Simulation summary

Q: What does DFT (r2SCAN) give for Ta6CN2 (space group #163)?
A: The density is 15.43 g/cm³, the mean distance to the nearest neighbour is 2.164 Å, the lattice constant a is 5.329 Å and the lattice constant c is 9.853 Å.

Task: estimate the DFT (PBEsol) result for rock-salt YN (space group Fm-3m).
Answer: density 5.969 g/cm³, mean distance to the nearest neighbour 2.428 Å, lattice constant a 4.856 Å and mean distance from the Y site to its 6 nearest neighbours 2.428 Å
Experiment gives it a density of 5.9 g/cm³ and a = 4.894 Å (powder).

Q: What does DFT (PBEsol) give for In3O4Br (space group #123)?
A: The density is 6.420 g/cm³, the mean distance to the nearest neighbour is 2.290 Å, the lattice constant a is 3.847 Å, the lattice constant c is 8.533 Å and the mean distance from the Br site to its 22 nearest neighbours is 3.628 Å.

Task: estimate the DFT (PBEsol) result for InY2N3 (space group #139).
Answer: density 6.712 g/cm³, mean distance to the nearest neighbour 2.359 Å, lattice constant a 3.404 Å, lattice constant c 14.29 Å and mean distance from the Y site to its 6 nearest neighbours 2.398 Å

Q: What does DFT (PBE) give for Sn2CuZnO6 (space group #8)?
A: The density is 5.587 g/cm³, the mean distance to the nearest neighbour is 2.000 Å, the lattice constant a is 11.49 Å, the lattice constant b is 3.266 Å, the lattice constant c is 7.951 Å and the β of the conventional cell is 112.9 °.

Q: What does DFT (PBEsol) give for CdZnSSe (space group Cm)?
A: The density is 5.075 g/cm³, the mean distance to the nearest neighbour is 2.404 Å, the lattice constant a is 7.015 Å, the lattice constant b is 4.050 Å, the lattice constant c is 6.653 Å and the β of the conventional cell is 90.00 °.

Q: What does r2SCAN+D3(BJ) give for W2S3Se (space group #187) (ordering with P-6m2 symmetry, 20% of pairs unlike)?
A: The density is 8.086 g/cm³, the mean distance to the nearest neighbour is 2.427 Å, the lattice constant a is 3.200 Å and the lattice constant c is 25.14 Å.

Q: What does DFT (r2SCAN) give for SrAg2BiP (space group I4mm)?
A: The density is 7.435 g/cm³, the mean distance to the nearest neighbour is 2.816 Å, the lattice constant a is 4.272 Å, the lattice constant c is 13.30 Å and the mean distance from the Ag site to its 2 nearest neighbours is 2.622 Å.

Q: What does DFT (PBE) give for CrVLu2O6 (space group #123)?
A: The density is 8.311 g/cm³, the mean distance to the nearest neighbour is 2.043 Å, the lattice constant a is 3.779 Å, the lattice constant c is 7.679 Å and the mean distance from the Lu site to its 12 nearest neighbours is 2.687 Å.

Q: What does DFT (PBEsol) give for NbBiSr2O6 (space group #123)?
A: The density is 6.342 g/cm³, the mean distance to the nearest neighbour is 2.218 Å, the lattice constant a is 4.225 Å, the lattice constant c is 8.406 Å and the mean distance from the Bi site to its 6 nearest neighbours is 2.173 Å.

Q: What does DFT (r2SCAN) give for MgSO4 (space group #63)?
A: The density is 2.917 g/cm³, the mean distance to the nearest neighbour is 1.558 Å, the lattice constant a is 6.399 Å, the lattice constant b is 7.053 Å, the lattice constant c is 6.073 Å and the mean distance from the Mg site to its 8 nearest neighbours is 2.315 Å.
In experiments on MgSO4 (Cmcm), the density is 2.93 g/cm³ and a = 5.175, b = 7.876, c = 6.495 Å (300 K, diffraction, on the paper's own axes).

Q: What does DFT (PBE) give for GeSc2S4 (space group #119)?
A: The density is 3.316 g/cm³, the mean distance to the nearest neighbour is 2.560 Å, the lattice constant a is 5.263 Å, the lattice constant c is 10.52 Å and the mean distance from the S site to its first shell of neighbours is 2.623 Å.

Task: estimate the DFT (PBE) result for ScY2AsN4 (space group #25).
Answer: density 4.704 g/cm³, mean distance to the nearest neighbour 2.212 Å, lattice constant a 3.922 Å, lattice constant b 4.760 Å, lattice constant c 6.688 Å and mean distance from the As site to its 3 nearest neighbours 2.206 Å

Q: What does DFT (r2SCAN) give for HfSnO4 (space group I41/a)?
A: The density is 8.888 g/cm³, the mean distance to the nearest neighbour is 2.006 Å, the lattice constant a is 5.063 Å, the lattice constant c is 10.53 Å and the shortest distance from Sn to another atom is 1.985 Å.

Q: What does DFT (PBEsol) give for Sn2CoRu (space group #191)?
A: The density is 9.153 g/cm³, the mean distance to the nearest neighbour is 2.625 Å, the lattice constant a is 5.408 Å, the lattice constant c is 8.540 Å and the mean distance from the Ru site to its 10 nearest neighbours is 2.711 Å.

Q: What does DFT (PBEsol) give for zinc blende MgTe?
A: The density is 3.776 g/cm³, the mean distance to the nearest neighbour is 2.789 Å, the lattice constant a is 6.441 Å and the mean distance from the Mg site to its 4 nearest neighbours is 2.789 Å.
Experiment gives it a = 6.42 Å (zincblende). Experiment gives MgTe (wurtzite, P63mc) a density of 3.85 g/cm³.

Q: What does DFT (PBEsol) give for Ga2BAsSb2 (space group #119)?
A: The density is 6.866 g/cm³, the mean distance to the nearest neighbour is 2.457 Å, the lattice constant a is 5.085 Å, the lattice constant c is 8.767 Å and the mean distance from the B site to its 6 nearest neighbours is 2.515 Å.

Task: estimate the DFT (LDA) result for AuGa3In2As6 (space group #156).
Answer: density 6.237 g/cm³, mean distance to the nearest neighbour 2.472 Å, lattice constant a 4.077 Å, lattice constant c 20.07 Å and mean distance from the As site to its 4 nearest neighbours 2.502 Å

Task: estimate the DFT (PBEsol) result for Ga4Sb3As (space group #215) (uniaxially strained by -1% along [001]).
Answer: density 5.520 g/cm³, mean distance to the nearest neighbour 2.556 Å, shortest distance from Sb to its first shell of neighbours 2.630 Å, longest distance from Sb to its first shell of neighbours 2.631 Å and mean transverse strain 0.327 %

Task: estimate the PBE+D3(BJ) result for CuSnO2 (space group #99) (at a pressure of 3 GPa).
Answer: density 6.441 g/cm³, mean distance to the nearest neighbour 2.034 Å and mean distance from the Cu site to its 4 nearest neighbours 1.959 Å

Task: estimate the PBE+D3(BJ) result for Se5O (space group #5).
Answer: density 4.927 g/cm³, mean distance to the nearest neighbour 2.154 Å, lattice constant a 11.34 Å, lattice constant b 4.325 Å, lattice constant c 6.861 Å and β of the conventional cell 124.6 °

Q: What does DFT (PBEsol) give for chalcocyanite (CuSO4)?
A: The density is 3.925 g/cm³, the mean distance to the nearest neighbour is 1.556 Å, the lattice constant a is 8.395 Å, the lattice constant b is 6.613 Å, the lattice constant c is 4.865 Å and the mean distance from the Cu site to its 6 nearest neighbours is 2.104 Å.
In experiments on it, the density is 3.89 g/cm³ (chalcocyanite, calculated from the cell, X-ray cell) and a = 8.39, b = 6.69, c = 4.83 Å (diffraction, on the paper's own axes).

Task: estimate the DFT (PBE) result for NbZrC2 (space group #187).
Answer: density 6.884 g/cm³, mean distance to the nearest neighbour 2.309 Å, lattice constant a 3.158 Å, lattice constant c 5.815 Å and mean distance from the Zr site to its 6 nearest neighbours 2.380 Å

Task: estimate the DFT (PBEsol) result for ZrHfBa2O6 (space group #123).
Answer: density 7.318 g/cm³, mean distance to the nearest neighbour 2.254 Å, lattice constant a 4.172 Å, lattice constant c 8.347 Å and mean distance from the Ba site to its 12 nearest neighbours 2.951 Å